crystal & space group & system & method & remark & result & lab value \\
\hline
Y$_{2}$ScIrS$_{6}$ & P2$_{1}$/c, no. 14 & - & MPB, on r2SCAN with the gap of HSE06 & - & least pitch of two waveguides at 1310 nm 1041 nm & - \\
ZnGa4Sb4Te & P1 & (322) surface & r2SCAN+rVV10 & - & surface energy 0.65 J/m2 & - \\
Ca$_{2}$BN$_{2}$Cl & R$\bar{3}$m, no. 166 & - & a learned potential, on a structure that the potential relaxed and DFT didn't & - & volume by a learned potential, on a structure that it relaxed and DFT didn't 17.42 Å³ per atom; formation energy by a learned potential, on a structure that it relaxed and DFT didn't -1.692 eV per atom; energy above rivals by a learned potential, on a structure that it relaxed and DFT didn't 10 meV per atom & Ca2BN2Cl (Pnma): volume = 16.94 Å³/atom (diffraction) \\
ThSc$_{3}$Ru$_{4}$ & R$\bar{3}$m, no. 166 & - & r2SCAN & - & density 9.10 g/cm³; energy above competing phases -23 meV/atom; cohesive energy 6.02 eV/atom; states at Fermi level 0.41 per eV per atom & - \\
CsCdP$_{7}$ & R3, no. 146 & - & r2SCANh & - & magnetic moment 0.00 μB/atom & - \\
calcium disilicide (CaSi$_{2}$) & P6$_{3}$/mmc, no. 194 & - & HSE06+D3 & - & volume 21.4 Å³/atom & CaSi2 (P-3m1): volume = 22.25 Å³/atom (diffraction) \\
Cd$_{2}$Hf$_{2}$(CN$_{2}$)$_{3}$N$_{2}$ & R$\bar{3}$m, no. 166 & - & G0W0@r2SCAN & - & electrons' onset of fast impact ionisation by G0W0 7.6 eV; theoretical band gap by G0W0, as the ionisation rates use it 3.90 eV; holes' onset of fast impact ionisation by G0W0 8.7 eV; lifetime of electrons 15 eV above the conduction bottom by G0W0 0.84 fs & - \\
In$_{2}$GaSiS$_{3}$ & P$\bar{3}$m1, no. 164 & - & HSE06+D3 & - & magnetic moment 0.00 μB/atom & - \\
MgInGaTe$_{2}$Se$_{2}$ & C2, no. 5 & - & r2SCAN & - & density 4.81 g/cm³; energy above competing phases 46 meV/atom; cohesive energy 3.12 eV/atom & - \\
trifluorosulfonium tetrafluoroborate ((SF$_{3}$)(BF$_{4}$)) & P2$_{1}$3, no. 198 & - & HSE06 & - & theoretical band gap 7.73 eV & - \\
scandium monoselenide (ScSe) & P6$_{3}$/mmc, no. 194 & - & r2SCAN & - & shear modulus 49 GPa; Young's modulus 124 GPa & - \\
Ca2PtInGaAs3 & P-6m2 & - & r2SCAN+rVV10 & - & volume 23.6 Å³/atom & - \\
YTe$_{2}$ & C2/m, no. 12 & - & r2SCAN & - & shear modulus 17 GPa; Young's modulus 43 GPa & - \\
(OF$_{2}$)(SF$_{6}$) & Cm, no. 8 & - & BSE on r2SCAN & - & linear dichroism of the O K edge 24.20 Mb; depth of the O K edge's first peak under the conduction band by the Bethe-Salpeter equation 9.3 eV & - \\
Mo2O3(PO4)2 & Pc & temperature: 300 & r2SCAN+U & - & lattice thermal conductivity in its best direction at 300 K by the Boltzmann equation in r2SCAN+U 3.92 W/(m K); mean lattice thermal conductivity with one isotope of each element at 300 K by the Boltzmann equation in r2SCAN+U 2.84 W/(m K); share of the heat-carrying phonons' scattering that is by four-phonon collisions at 300 K by the Boltzmann equation in r2SCAN+U 18.0 %; free path beyond which half of the heat is carried at 300 K by the Boltzmann equation in r2SCAN+U 30.9 nm; lattice thermal conductivity along a at 300 K by the Boltzmann equation in r2SCAN+U 3.79 W/(m K); lattice thermal conductivity along b at 300 K by the Boltzmann equation in r2SCAN+U 2.21 W/(m K) & - \\
HgZn$_{2}$Be$_{7}$Te$_{10}$ & C2, no. 5 & - & HSE06 & - & theoretical band gap 2.35 eV & - \\
thortveitite-type zinc pyrophosphate & - & - & HSE06 & - & volume 10.9 Å³/atom & Zn2P2O7 (C2/c): volume = 11.02 Å³/atom (350 K, diffraction) \\
lithium trifluoroberyllate (LiBeF$_{3}$) & C2/c, no. 15 & - & r2SCAN & without LO-TO splitting & highest zone-center phonon 909 cm-1 & - \\
Mo$_{4}$Al$_{3}$Ge$_{5}$ & P3$_{2}$12, no. 153 & - & r2SCAN & - & formation energy -0.23 eV/atom & - \\
NiFe$_{2}$Al$_{2}$Te$_{3}$ & P$\bar{3}$m1, no. 164 & - & r2SCAN & - & formation energy -0.28 eV/atom & - \\
LiAg$_{2}$Zn & Fm$\bar{3}$m, no. 225 & spin-orbit: if heavy & r2SCAN & - & phonon-limited resistivity at 300 K along the best direction in r2SCAN, with any correction for spin-orbit coupling 5.59 μΩ cm; ratio of the highest to the lowest resistivity by direction in r2SCAN, with any correction for spin-orbit coupling 1.00; phonon-limited resistivity at 77 K by Ziman's formula in r2SCAN, with any correction for spin-orbit coupling 1.09 μΩ cm; rise of the phonon-limited resistivity with temperature at 300 K in r2SCAN, with any correction for spin-orbit coupling 0.355 % per K; Drude lifetime of the electrons at 300 K 11.3 fs; plasma energy in r2SCAN 8.81 eV & - \\
SrAs$_{2}$Te$_{8}$Se$_{2}$ & C222$_{1}$, no. 20 & - & HSEsol & - & theoretical band gap 0.86 eV & - \\
Na$_{3}$VMn$_{6}$Ga$_{2}$As$_{8}$ & P$\bar{3}$m1, no. 164 & - & r2SCAN & - & shear modulus 23 GPa; Young's modulus 60 GPa & - \\
Zn4BeO5 & I-4 & bands: hse06, direction: fastest, kelvin: 600, field: 100, length: 50 & ensemble Monte Carlo (on r2SCAN's valleys corrected by HSE06) & still rising where the simulation ends & maximum drift velocity of electrons at 600 K 2.24 10⁷ cm/s & - \\